With r2SCAN+U+rVV10, we obtain for trigonal VWCl₆ (No. 162) an average volume per atom of 25 Å^3/atom.

With r²SCAN, we obtain for ThOTe (P4/nmm) an average volume per atom of 24 Å^3/atom. Experimentally, it has a volume of 21.27 Å³/atom (100 K, diffraction).

Calculations on rhombohedral BAsTe₃ (No. 161) with r2SCAN+rVV10 yield an average volume per atom of 31 Å^3/atom.

Calculations on orthorhombic Cs₂Hg₃Te₄ (No. 72) with r2SCAN+rVV10 yield an average volume per atom of 38 Å^3/atom.

Calculations on rhombohedral La₂I₂Br (No. 166) with r2SCAN+rVV10 yield an average volume per atom of 36 Å^3/atom.

With r2SCAN+rVV10, we obtain for tetragonal RbLiMn₂P₂ (No. 129) an average volume per atom of 20 Å^3/atom.

With r²SCAN, we obtain for orthorhombic La₂Ti₃O₉ (No. 65) an average volume per atom of 13 Å^3/atom.

With r2SCAN+rVV10, we obtain for hexagonal HfS₃ (No. 194) an average volume per atom of 22 Å^3/atom.